Experimentally, Hf0.5Ti0.5O2 (orthorhombic, Pbcn) has an optical gap of 3.42 eV (film, as deposited, indirect allowed transition, XPS Hf:Ti 0.48:0.52, optical absorption). DFT-HSE06 predicts that tetragonal ordered Hf₀.₅Ti₀.₅O₂ (I4₁md, #109) has a calculated electronic band gap of 4.02 eV.
DFT-HSE06 predicts that D019 MoIr₃ (biaxially strained by +2.4% in the (112̄0) plane) has a calculated electronic band gap of 0.00 eV.
HLE16 predicts that orthorhombic CsKLi₂Cl₄ (Cmmm, #65) has a calculated electronic band gap of 6.52 eV.
B1WC gives Mg2SeTe (P3m1) (-1.5% biaxial strain in the (0001) plane) a calculated electronic band gap of 2.56 eV.
MVS predicts that AsTaO4 (Cmc21) has a calculated electronic band gap of 3.46 eV.
r2SCAN50 predicts that orthorhombic CsAlSeS (Ama2, #40) (under uniaxial strain of +1% in the [001] direction, other dimensions fixed) has a calculated electronic band gap of 6.32 eV.
DFT-HSE06 gives tetragonal Fr₂CaCl₄ (I4/mmm, #139) a calculated electronic band gap of 6.08 eV.
HISS predicts that orthorhombic Mg₄ZnS₂Se₃ (Imm2, #44) has a calculated electronic band gap of 4.08 eV.
HSE12s predicts that NiAs-type titanium monoarsenide (P6₃/mmc, #194) ([112̄0]–[11̄00] shear strain: +3%) has a calculated electronic band gap of 0.00 eV.
As measured, TiS2 (P-3m1) has a band gap of 0.3 eV (give or take 0.1, an indirect gap, at an unstated temperature, by angle-resolved photoemission, on a nearly stoichiometric sample). CAM-B3LYP gives cubic TiS2 (Fd-3m) a calculated electronic band gap of 2.66 eV.
DFT-r2SCAN gives monoclinic BaSe₂Te (Cc, #9) (remark: doubtful: it relaxed to a cell whose proportions differ from the given one's by over 8%) a calculated electronic band gap of 1.70 eV.
r2SCAN+SOC gives monoclinic FrAgF₅ (C2/m, #12) a calculated electronic band gap of 0.00 eV.
DFT-HSE06 predicts that tetragonal barium metaantimonate (P4/mmm, #123) (biaxially strained by +1% in the (001) plane) (remark: doubtful) has a calculated electronic band gap of 0.52 eV.
optB86b-vdW gives orthorhombic BeZn₂Te₃ (Cmc2₁, #36) a calculated electronic band gap of 1.78 eV.
HISS gives Ag2InAuSn2 (P-4m2) a calculated electronic band gap of 0.00 eV.
SCAN predicts that trigonal MgPbZnSe₃ (P3m1, #156) has a calculated electronic band gap of 1.27 eV.
DFT-HSE06 gives tetragonal Ti₅MoSb₂ (P4̄m2, #115) a calculated electronic band gap of 0.00 eV.
evGW0@r2SCAN predicts that monoclinic SrSbS₂Cl (C2/m, #12) has a calculated electronic band gap of 2.76 eV.
N12-SX predicts that monoclinic La₄N₂Se₃ (C2/c, #15) has a calculated electronic band gap of 2.44 eV.
DFT-HSE06 predicts that tetragonal AgY₂ (P4/mmm, #123) has a calculated electronic band gap of 0.00 eV.
Experiment gives MoSSe (P3m1) an optical gap of 1.68 eV (film, 1 layer, photoluminescence). r2SCAN+D3(BJ) gives monoclinic MoSSe (Cm, #8) ((100) in-plane biaxial strain of +2.25%, no out-of-plane cell relaxation) a calculated electronic band gap of 0.66 eV.
revPBE0 predicts that Ba4PI4Br (C2/m) has a calculated electronic band gap of 3.18 eV.
DFT-HSE06 gives tetragonal BaMgBiH (P4/nmm, #129) a calculated electronic band gap of 1.20 eV.
BEEF-vdW predicts that Ta2Nb2AsN3 (Pmm2) (+1.6% biaxial strain in the (001) plane) has a calculated electronic band gap of 0.15 eV.
When unstrained CrSi2 (C40 hexagonal, P6222) is measured, the band gap is 0.35 eV (indirect). r2SCAN+rVV10 gives orthorhombic chromium disilicide (Fddd, #70) (biaxially strained by +1% in the (001) plane) a calculated electronic band gap of 0.15 eV.
DFT-HSE06 predicts that trigonal Cd₅HgS₄Se₂ (P3̄m1, #164) (remark: doubtful) has a calculated electronic band gap of 0.21 eV.
Measurements on ZrSe2 (1T, P-3m1) find a band gap of 1.2 eV. HISS predicts that orthorhombic zirconium(IV) selenide (Pbca, #61) has a calculated electronic band gap of 1.70 eV.
DFT-HSE06 gives cubic NaAgSe (F4̄3m, #216) a calculated electronic band gap of 1.09 eV.
DD-RSH-CAM predicts that orthorhombic LiNO₂ (Imm2, #44) has a calculated electronic band gap of 6.71 eV.
DFT-HSE06 gives tetragonal Zn₄SnS₅ (I4/mmm, #139) a calculated electronic band gap of 0.00 eV.
As measured, unstrained VSi2 (P6222) has a band gap of 0 eV (a metal, no gap). WC predicts that C40 VSi2 (P6222) (+2% biaxial strain in the (11-20) plane) has a calculated electronic band gap of 0.00 eV.
HSE06+D3(BJ) predicts that orthorhombic Y₂S₂BrI (Pmm2, #25) (at the lattice parameters of Sc₂S₂BrI) has a calculated electronic band gap of 2.66 eV.